Simulation summary

crystal, space group, case, experiment, theory, remark, result
ceria (CeO2), Fm-3m, -, formation enthalpy -1088.7 kJ/mol (298 K), revPBE+D3, -, formation energy -3.38 eV/atom
hexagonal WB4, P63/mmc, -, -, r²SCAN, -, cohesive energy 6.79 eV per atom
orthorhombic CuCa2O3, Immm, -, -, r2SCAN+rVV10, in its own antiferromagnetic order, net magnetic moment 0.00 μB/atom
almandine (Al2Fe3Si3O12), -, -, -, HSE06+D3, D3 may have made this false, spin moment of Fe 3.57 μB
cubic Ga5Y3O12, Ia-3d, -, "optical gap 5.93 eV (8 K, host exciton peak)", vdW-DF3-opt2, -, calculated least direct gap 3.45 eV
cubic SnTe, -, -, "a = 6.31 Å (single crystal, single-crystal X-ray diffraction)", PBE0, -, lattice constant a 6.370 Å
orthorhombic CrCl2, Pnnm, -, -, r²SCAN, -, calculated least direct gap 1.55 eV
Nb, -, -, "a = 3.301 Å (bcc, 298 K)", LAK, -, lattice constant a 3.360 Å
Cu2O(SO4), C2/m, -, "formation enthalpy -223.8 kcal/mol (single crystal, 298 K)", r²SCAN, -, formation energy -1.09 eV/atom
akermanite MgCa2Si2O7, -, -, "formation enthalpy -3864.8 kJ/mol (akermanite, 298.15 K)", LDA, -, formation energy -3.30 eV/atom
cubic Al2Gd, Fd-3m, -, -, revPBE+D3, -, formation energy -0.56 eV/atom
orthorhombic ZrCuRbS3, Cmcm, -, band gap 1.44 eV (diffuse reflectance), PBE0, -, calculated least direct gap 2.23 eV
orthorhombic Mn2O3, Pbca, -, -, r2SCANh, in its own antiferromagnetic order, net magnetic moment 0.00 μB/atom
orthorhombic perovskite ZrBaS3, -, -, -, BLYP, -, volume 26.5 Å³/atom
α-Hf, -, -, bulk modulus 109 GPa (hcp), OFR2, -, bulk modulus 114 GPa
inverse Heusler Fe2CoSi, F-43m, -, -, PBE0, -, volume 11.7 Å³/atom
BaZnF4, Cmc21, -, -, HSE, -, bulk modulus 61 GPa
rhombohedral CrF3, R-3c, -, "ordered moment 3 μB (rhombohedral VF3 type, for Cr, neutron diffraction)", vdW-DF3-opt2, -, spin moment of Cr 2.31 μB
hexagonal AgYbGe, P-62m, -, "ordered moment 1.62 μB (for Yb, neutron diffraction)", PBE+D3, -, spin moment of Yb 0.00 μB
siderite (FeCO3), R-3c, -, -, HSE06+D3, D3 may have made this false, electronic permittivity 3.21
delafossite LaCuO2, R-3m, -, "highest zone-centre phonon 652 cm⁻¹ (3-layer polytype, powder, Raman)", "PBEsol, harmonic, on the crystal relaxed again in that", without LO-TO splitting, highest zone-center phonon frequency 649 cm-1
FeB-type HfSi, -, -, "a = 6.889, b = 3.772, c = 5.223 Å (diffraction, on the paper's own axes)", r2SCAN+rVV10, -, lattice constant a 6.849 Å; lattice constant b 3.764 Å; lattice constant c 5.216 Å
cubic CeB6, Pm-3m, -, "ordered moment 0.7 μB (CaB6 type, for Ce, 1.3 K)", revPBE, -, spin moment of Ce 0.77 μB
TlSe-type InTlSe2, -, -, "C11 42.11 GPa (single crystal, ultrasonic pulse-echo overlap), C12 12.59 GPa (single crystal, ultrasonic pulse-echo overlap), C13 8.93 GPa (single crystal, ultrasonic pulse-echo overlap)", PBE0, -, isotropic shear modulus 12.8 GPa; isotropic Young's modulus 32.9 GPa; isotropic Poisson's ratio 0.284; elastic constant C11 39.4 GPa; elastic constant C12 15.0 GPa; elastic constant C13 12.4 GPa
tetragonal MoVO5, P4/n, on the r2SCAN+U+rVV10 structure, "optical gap 0.9 eV (direct allowed extrapolation, lower of two edges, photoacoustic spectroscopy)", B3LYP, -, calculated least direct gap 3.32 eV
akimotoite (MgSiO3), -, -, "formation enthalpy -1486.6 kJ/mol (ilmenite, 298 K)", r²SCAN, -, formation energy -2.96 eV/atom
PtPb, P63/mmc, -, "a = 4.258, c = 5.467 Å (anti-NiAs type, 298 K)", revPBE, -, lattice constant a 4.419 Å; lattice constant c 5.583 Å
antifluorite K2Se, -, -, formation enthalpy -395 kJ/mol (298 K), revPBE+D3, -, formation energy -1.13 eV/atom
tetragonal Ta5Ge3, I4/mcm, -, -, r²SCAN, -, cohesive energy 6.80 eV per atom
tetragonal Cs5P5Se12, P-4, -, "volume 33.46 Å³/atom (292 K, diffraction)", r²SCAN, -, volume 34.9 Å³/atom
orthorhombic Co2Sr2O5, Ima2, -, -, revPBE+D3, -, formation energy -1.79 eV/atom
Bi-I, -, -, "a = 4.547, c = 11.861 Å (hexagonal axes, polycrystal, phase in warm-pressed Si-Pb-Bi compact, X-ray diffraction)", GGA-PBE, -, lattice constant a 4.581 Å; lattice constant c 12.191 Å